GFN1-xTB (tight binding) gives NiSi2 in Fm-3m (at 2 GPa) (remark: without LO-TO splitting) an ω_max(Γ) of 205 cm-1.

DFT (PBEsol) gives GaYN2 in P-4m2 a lowest zone-center optical phonon frequency (negative if imaginary) of 162.2 cm-1, a direction-averaged optical dielectric constant of 7.201 and a directionally averaged long-wavelength refractive index of 2.683.

DFT (PBEsol) predicts that TiNiGe in F-43m (on the lattice of TiPtGe) has a total magnetic moment per atom of 0.00 Bohr magnetons per atom.

PET-OMat-S (machine-learned potential) predicts that TiPtCoAl in P4mm has a bulk modulus of 148 GPa.

r2SCAN meta-GGA predicts that ZrNbSi2 in R-3m has a bulk modulus of 134 GPa.

PET-OMAD-S (machine-learned potential) predicts that AgIr3 in Pm-3m has a volume per atom of 14.6 Å^3/atom.

PET-MAD-S 1.6 (machine-learned potential) gives C1 Ge1 in R3̄m (uniaxially strained by +1% along [11̄00]) an orientation-averaged phonon thermal conductivity at 300 K of 98.07 W/m·K, a lattice thermal conductivity κ_⊥ (normal to c) at 300 K of 113.4 W/m·K, a c-axis component of the lattice thermal conductivity tensor at 300 K of 67.36 W/m·K and a direction-averaged lattice contribution to the thermal conductivity at 300 K with every element isotopically pure of 165.3 W/m·K.

HSE06 hybrid DFT gives GaBAs2 in P-4m2 a calculated electronic band gap of 1.13 eV.

DFT-LDA predicts that CsCl-type RbI has a volume per atom of 38.9 Å^3/atom. As measured, RbI (Fm-3m) has a volume of 49.21 Å³/atom (diffraction).

spline MEAM (force field) gives bcc Ta ((001)-plane biaxial strain: +1%) a ΔE vs. the undeformed cell of 2.946 meV atom⁻¹ and an avg. in-plane stress (+ = tension) of 2.512 GPa.

DFT (PBEsol) gives rock-salt LuS an electronic mean free path at T = 300 K of 4.466 nm.

DFT (PBEsol) predicts that zinc-blende AlP has a single-crystal elastic constant C44 of 59.79 GPa, a Hill-averaged Poisson ratio of 0.275, an empirically predicted hardness H_V of 6.944 GPa, a polycrystalline P-wave velocity of 7.933 km/s, a transverse acoustic velocity v_T in polycrystalline form of 4.419 km/s and an elastic-constant Debye temperature T_D of 535.9 K. Experiment gives AlP (F-43m) a microindentation hardness of 5.5 GPa and a Debye temperature of 687 K (300 K).

GFN1-xTB (tight binding) gives zinc-blende SiGe in F4̄3m ((001)-plane biaxial strain: -0.8%) a ΔE vs. the undeformed cell of 1.115 meV atom⁻¹ and an avg. in-plane stress (+ = tension) of -0.962 GPa.

DFT (PBE) predicts that Cu1 Ir3 in P6̄m2 has a volume per atom of 14.1 Å^3/atom.

PET-OMat-S (machine-learned potential) gives Al3 As2 P1 in I4̄m2 an isotropic shear modulus μ (Hill approximation) of 41.61 GPa, a Young's modulus (Voigt–Reuss–Hill average) of 104.7 GPa, a single-crystal elastic constant C11 of 136.2 GPa, a single-crystal elastic constant C12 of 27.58 GPa, a single-crystal elastic constant C13 of 52.66 GPa and a single-crystal elastic constant C33 of 109.6 GPa.

PET-OMAD-S (machine-learned potential) gives Se1 Sr4 Te3 in Pm3̄m a bulk modulus of 39 GPa.